Computed values

KInCl3 (R-3)
functional: vdW-DF-C09
polycrystalline shear modulus in the Voigt-Reuss-Hill approximation: 3.65 GPa
Hill Young's modulus E_H: 10.34 GPa
elastic constant C11: 40.02 GPa
elastic constant C12: 24.56 GPa

gittinsite (CaZrSi2O7)
functional: DFT-r2SCAN
polycrystalline shear modulus in the Voigt-Reuss-Hill approximation: 65.67 GPa
Hill Young's modulus E_H: 171.6 GPa
Poisson's ratio (Voigt–Reuss–Hill average): 0.306
polycrystalline P-wave velocity: 8.054 km s⁻¹
v_t (polycrystal): 4.255 km s⁻¹
Debye characteristic temperature from elastic data: 610.8 K

TaNbW4Mo10 (P4/mmm)
functional: PET-OMAD-S (machine-learned potential)
polycrystalline shear modulus in the Voigt-Reuss-Hill approximation: 96.64 GPa
Hill Young's modulus E_H: 257.7 GPa
highest Gamma-point phonon wavenumber of the calculated cell: 266.1 cm-1
NbW2Mo5–TaW2Mo5 mixing energy (I4/mmm endmembers as reference): 0.207 meV per atom
Poisson's ratio (Voigt–Reuss–Hill average): 0.334
polycrystalline P-wave velocity: 5.444 km s⁻¹

Sc2ZrCoCu2Al3 (Amm2)
functional: PET-OMat-S (machine-learned potential)
polycrystalline shear modulus in the Voigt-Reuss-Hill approximation: 36.87 GPa
Hill Young's modulus E_H: 98.87 GPa
Poisson's ratio (Voigt–Reuss–Hill average): 0.341
polycrystalline P-wave velocity: 5.513 km s⁻¹
v_t (polycrystal): 2.710 km s⁻¹
Debye characteristic temperature from elastic data: 356.1 K

GaAl2PSb2 (Imm2)
functional: PET-OMAD-S+D3(BJ) (machine-learned potential)
polycrystalline shear modulus in the Voigt-Reuss-Hill approximation: 31.14 GPa
Hill Young's modulus E_H: 80.16 GPa
Poisson's ratio (Voigt–Reuss–Hill average): 0.287
Vickers hardness predicted by an empirical model: 4.702 GPa
polycrystalline P-wave velocity: 4.855 km s⁻¹
v_t (polycrystal): 2.653 km s⁻¹

Pt2Cu5Ge (Pbam)
functional: PET-OMat-S (machine-learned potential)
polycrystalline shear modulus in the Voigt-Reuss-Hill approximation: 51.71 GPa
Hill Young's modulus E_H: 140.0 GPa
Poisson's ratio (Voigt–Reuss–Hill average): 0.354
polycrystalline P-wave velocity: 4.325 km s⁻¹
v_t (polycrystal): 2.058 km s⁻¹
Debye characteristic temperature from elastic data: 291.1 K

Mg8Ga (I4/mmm)
functional: MACE-MPA-0 (machine-learned potential)
polycrystalline shear modulus in the Voigt-Reuss-Hill approximation: 15.09 GPa
Hill Young's modulus E_H: 39.80 GPa
elastic constant C11: 59.83 GPa
elastic constant C12: 20.06 GPa
elastic constant C13: 30.26 GPa
elastic constant C33: 48.76 GPa

AlSe (aluminum monoselenide) (R-3m)
functional: rVV10
remark: doubtful: it relaxed to a cell whose proportions differ from the given one's by over 8%
polycrystalline shear modulus in the Voigt-Reuss-Hill approximation: 16.81 GPa
Hill Young's modulus E_H: 42.78 GPa
Poisson's ratio (Voigt–Reuss–Hill average): 0.272

Si6Ge5C (P31m)
functional: DFT-PBEsol
polycrystalline shear modulus in the Voigt-Reuss-Hill approximation: 63.96 GPa
Hill Young's modulus E_H: 156.6 GPa
SiC–SiGe mixing energy (P63mc endmembers as reference): 103.4 meV per atom
Poisson's ratio (Voigt–Reuss–Hill average): 0.224
Vickers hardness predicted by an empirical model: 9.657 GPa
polycrystalline P-wave velocity: 6.749 km s⁻¹

Sc6RuCo (I4/mmm)
functional: DFT-r2SCAN
remark: doubtful
polycrystalline shear modulus in the Voigt-Reuss-Hill approximation: 38.72 GPa
Hill Young's modulus E_H: 98.89 GPa
elastic constant C11: 122.3 GPa
elastic constant C12: 64.04 GPa
elastic constant C13: 52.70 GPa
elastic constant C33: 92.42 GPa

TiTa2Ru4Al (P4/mmm)
functional: PET-MAD-S 1.6 (machine-learned potential)
polycrystalline shear modulus in the Voigt-Reuss-Hill approximation: 98.29 GPa
Hill Young's modulus E_H: 249.8 GPa
elastic constant C11: 315.8 GPa
elastic constant C12: 127.3 GPa
elastic constant C13: 104.8 GPa
elastic constant C33: 330.4 GPa

scheelite calcium tungsten oxide
functional: DFT-PBEsol
polycrystalline shear modulus in the Voigt-Reuss-Hill approximation: 28.47 GPa
Hill Young's modulus E_H: 76.50 GPa
elastic constant C11: 142.1 GPa
elastic constant C12: 70.42 GPa
elastic constant C13: 45.97 GPa
elastic constant C33: 128.7 GPa
expt.: shear modulus 37.41 GPa (tetragonal, 293 K, Hill average of single-crystal elastic constants), Young's modulus 96 GPa, C11 143.9 GPa (300 K, ultrasound velocities), C12 62.6 GPa (tetragonal, single crystal, 298 K), C13 50.4 GPa (single crystal, 293 K), C33 128 GPa (single crystal, 293 K)